Computed values

IrPt3Si8 (space group Pm-3m, no. 221) was studied in MACE-MPA-0 (machine-learned potential) (remark: without LO-TO splitting), where its highest zone-center phonon frequency equals 354 cm-1. delafossite PdCoO2 (space group R-3m, no. 166) (+1.5% [0001] uniaxial strain) was studied in LDA (VWN), where its density of states within about 0.2 eV of the Fermi level equals 0.214 states/eV per atom and its mean Fermi velocity equals 4.148 10⁵ m/s. B2S2O9 (space group C2) was studied in rVV10 (remark: without LO-TO splitting), where its highest zone-center phonon frequency equals 1362 cm-1. Within DFT (PBEsol), MgCdSSe (space group Pmm2, no. 25) (at 0.5 gigapascals) is found to have a volume of 25.1 Å³/atom. Within DFT (PBEsol), MgSc2Sn (space group P4/mmm) is found to have a density of states within about 0.2 eV of the Fermi level of 1.067 states/eV per atom, a mean Fermi velocity of 2.639 10⁵ m/s, a shear modulus (Hill average) of 41.12 GPa, a Young's modulus (Hill average) of 102.6 GPa, an elastic constant C11 of 120.0 GPa and an elastic constant C12 of 25.27 GPa. Within r2SCAN+D3(BJ)-ATM, CaGe4O9 (space group C2, no. 5) (ε_biax = +0.5% in the (010) plane) is found to have a mean electronic relative permittivity of 3.278 and a long-wavelength refractive index (mean over directions) of 1.810. Within r2SCAN meta-GGA, Cs3Nb2BiO9 (space group P-3m1, no. 164) is found to have a theoretical band gap of 0.60 eV. Within r2SCAN meta-GGA, CdGaAsSe (space group R3m, no. 160) is found to have a mean electron effective mass of 0.05 m_e. Ti3Mn (space group Immm, no. 71) (at 4.5 gigapascals) was studied in r2SCAN+rVV10, where its volume equals 14.6 Å³/atom. Within r2SCAN+D3(BJ), Sr4SSe3 (space group P4/mmm, no. 123) is found to have a formation energy of -2.44 eV/atom. LaGeN2F (space group Cmcm, no. 63) (-1.6% [100] uniaxial strain) was studied in HSE06 hybrid DFT, where its lattice constant a equals 3.651 Å, its lattice constant b equals 11.02 Å, its lattice constant c equals 7.775 Å, its density equals 5.491 g/cm³, its mean distance to the nearest neighbour equals 2.033 Å and its shortest distance from F to its first shell of neighbours equals 2.568 Å. Within PET-OMAD-S (machine-learned potential), chalcopyrite BeSiAs2 is found to have a volume of 18.8 Å³/atom. Within HSE06 hybrid DFT, MgPdCuGa (space group F-43m, no. 216) is found to have a formation energy of -0.54 eV/atom. Cs4BeAs2 (space group R-3m, no. 166) (at the lattice parameters of Cs4BeP2) was studied in HSE06 hybrid DFT, where its theoretical band gap equals 1.65 eV. Within PET-MAD-S 1.6 (machine-learned potential), Ba2Cu2STeSe (space group Cm) (+2% biaxial strain in the (001) plane) is found to have a lowest optical phonon at the zone centre (negative if imaginary) of 43.39 cm⁻¹. Within PET-OMat-S (machine-learned potential), Ga4AlInN2As4 (space group P1, no. 1) is found to have a bulk modulus of 73 GPa. Within HSE06 hybrid DFT, CaLaTi2O6 (space group R32, no. 155) is found to have a density of states within about 0.2 eV of the Fermi level of 0.240 states/eV per atom. Y3AlAs4 (space group R3m) was studied in r2SCAN meta-GGA, where its volume equals 30.9 Å³/atom. Within r2SCAN meta-GGA, RhCu2Ga (space group P4/mmm, no. 123) (+1% [110] uniaxial strain) (remark: without LO-TO splitting) is found to have a highest zone-center phonon frequency of 245 cm-1. TiAu4Ag (space group C2/m, no. 12) (at the lattice parameters of HfAu4Ag) was studied in r2SCAN meta-GGA, where its theoretical band gap equals 0.00 eV. CaPd2SiAs (space group Fmm2, no. 42) was studied in rVV10, where its density of states within about 0.4 eV of the Fermi level equals 0.469 states/eV per atom. Within BEEF-vdW, ZrIrPtZn (space group I-4m2, no. 119) is found to have a volume of 16.4 Å³/atom. Experiment gives unstrained TiSi2 (Fddd) a volume of 14.14 Å³/atom (diffraction). C54 TiSi2 (ε_biax = -1.2% in the (001) plane) was studied in MS-PBEl, where its volume equals 13.8 Å³/atom. Within PET-OMat-S (machine-learned potential), CaCuNiP2 (space group I-4m2, no. 119) is found to have a lowest optical phonon at the zone centre (negative if imaginary) of 107.5 cm⁻¹. Within r2SCAN+D3(BJ), MgCu2S2Se (space group I-4m2) (remark: doubtful: it includes the strain energy of another functional's geometry) is found to have a formation energy of -0.66 eV/atom. Within r2SCAN0, Mg2Cd2Se3S (space group Pmm2) is found to have a theoretical band gap of 2.35 eV. Zr3PtSe8 (space group P-3m1, no. 164) was studied in HSE06+D3(BJ), where its lowest optical phonon at the zone centre (negative if imaginary) equals 23.76 cm⁻¹. Within PBEsol+SOC, CrRu (space group Pm-3m, no. 221) is found to have a density of states within about 0.4 eV of the Fermi level of 1.452 states/eV per atom, a largest spin moment on one atom of 1.699 μB and a largest orbital moment on one atom, in size of 0.026 μB. Within DFT (PBEsol), CsBiS2 (space group R3m, no. 160) is found to have a mean electron effective mass of 0.22 m_e. Ti2Cu2C (space group R-3m, no. 166) was studied in r2SCAN meta-GGA, where its resistivity times mean free path, ρλ (along c) equals 19.38 10⁻¹⁶ Ω m². Within WC+SOC, Ti3Zn2Ga (space group P4/mmm, no. 123) (ε_biax = +1.5% in the (001) plane) is found to have a theoretical band gap of 0.00 eV. GaAlS2Se (space group Cm, no. 8) (+1% biaxial (100) strain at constant perpendicular cell length) was studied in HSE06 hybrid DFT, where its lowest optical phonon at the zone centre (negative if imaginary) equals 89.56 cm⁻¹.